formula & space group & case & functional & remark & calculated band gap [eV] & measured \\
\hline
rock-salt LaN & Fm-3m & - & HSE06 hybrid DFT & - & 0.82 & - \\
AgF3 & P6322 & in the CuF3 lattice & MS1 & - & 0.00 & - \\
HP-Bi2O3 & P31c & -1.6% (0001) biaxial strain & r²SCAN0+SOC & - & 3.68 & unstrained Bi2O3 (phase not stated): band gap 2.8 eV (300 K, direct) \\
GaAl3P2As2 & Cmm2 & - & HSE06 hybrid DFT & - & 1.92 & - \\
Cu2HgZrSe2Te2 & Fmm2 & - & Hartree-Fock & - & 6.62 & - \\
ordered Zr0.5Ti0.5 & P-3m1 & 2/2 SL & HSE12 & - & 0.00 & - \\
ScCuS2 & P-421m & - & HSE06 hybrid DFT & - & 1.80 & ScCuS2 (P3m1): band gap 2.05 eV (powder, diffuse reflection spectroscopy) \\
MnCo2Al3 & Cmmm & - & PBEsol+DMFT & not the ground state & 0.00 & - \\